Computed values

| Formula | Space group | Case | experiment | Theory | Remark | Result |
|---|---|---|---|---|---|---|
| Y3Zn2Ga | C2/m | - | - | DFT-HSE06 | - | calculated E$_g$ 0.00 eV |
| hexagonal diamond tin | P6$_3$/mmc | - | Sn (α (gray tin), Fd-3m): band gap = 0.0 eV (zero-gap) | PBEsol+SOC | - | calculated E$_g$ 0.00 eV |
| Mg$_2$Pt$_4$Pd$_2$B | I4/mmm | - | - | DFT (LDA) | - | average volume per atom 14.1 Å³/atom |
| ZnO (zinc oxide) | P3m1 | - | - | Tersoff (force field) | - | lowest optical phonon frequency at Γ (imaginary shown as negative) 66.30 cm^-1 |
| Sr5BaO6 | C2/m | - | - | DFT-PBEsol | - | Hill-averaged shear modulus G$_H$ 54.00 GPa; Hill-averaged Young's modulus 135.0 GPa; isotropic Poisson ratio (VRH) 0.250; aggregate compressional wave velocity V$_P$ 5.515 km/s; polycrystalline transverse sound velocity 3.184 km/s |
| BaN$_2$ (barium pernitride) | C2/c | - | - | PET-OMat-S (machine-learned potential) | without LO-TO splitting | highest-frequency Γ mode without LO–TO splitting 1586 cm^-1 |
| SiGe$_4$C | P3m1 | - | - | HISS | - | calculated E$_g$ 0.00 eV |
| YGa$_3$Al$_2$ | P$\bar{3}$m1 | - | - | DFT-PBEsol | - | lowest optical phonon frequency at Γ (imaginary shown as negative) 83.41 cm^-1; e-ph resistivity at 300 K (I ∥ ab) 11.69 uOhm cm; phonon resistivity ρ$_{ph}$ parallel to c at T = 300 K 23.71 uOhm cm; electron-phonon coupling constant λ 0.263; electron mean free path at 300 K 17.47 nm |
| La$_6$IrO$_{12}$ | R$\bar{3}$ | +2.4% strain along the [0001] axis, no transverse cell relaxation | - | r²SCAN+D3(BJ)-ATM | - | net magnetic moment μ 0.16 μ_B/atom |
| InN (indium nitride) | F$\bar{4}$3m | - | InN (F-43m): highest zone-centre phonon = 457 cm⁻¹ (film, Raman scattering) | SevenNet-l3i5 (machine-learned potential) | without LO-TO splitting | highest-frequency Γ mode without LO–TO splitting 430 cm^-1 |
| MnAlSn | Pnma | -1.6% biaxial strain in the (001) plane | - | DFT-PBEsol | without LO-TO splitting | highest-frequency Γ mode without LO–TO splitting 369 cm^-1 |
| Sr4BaO5 | I4/mmm | - | - | DFT-r2SCAN | - | ε(0) 26.5 |